Calculated properties

DFT (r2SCAN) predicts that thorium oxysulfide in P4/nmm has a volume of 17.9 Å³/atom. When ThOS (P4/nmm) is measured, the volume is 17.62 Å³/atom (100 K, diffraction).
DFT (r2SCAN) predicts that Na2LiTaS4 in I-42m has a volume of 21.5 Å³/atom.
DFT (r2SCAN) gives MgMnGe in P4/nmm a volume of 17.5 Å³/atom. In the lab, MgMnGe (P4/nmm) shows a volume of 17.21 Å³/atom (diffraction).
DFT (r2SCAN) gives platinum diphosphide in Pnnm a volume of 16.1 Å³/atom. Measurements on PtP2 (Pa-3) find a volume of 15.40 Å³/atom (diffraction).
DFT (r2SCAN) gives Na2NiP2 in Cmcm a volume of 19.2 Å³/atom.
optB86b-vdW predicts that HfBrCl4 in P-1 has a volume of 29.1 Å³/atom.
DFT (r2SCAN) predicts that MgUB2O7 in Pbcm has a volume of 12.9 Å³/atom. Measurements on it find a volume of 12.82 Å³/atom (diffraction).
r2SCAN+rVV10 predicts that KScSeS in R-3m has a volume of 24.1 Å³/atom.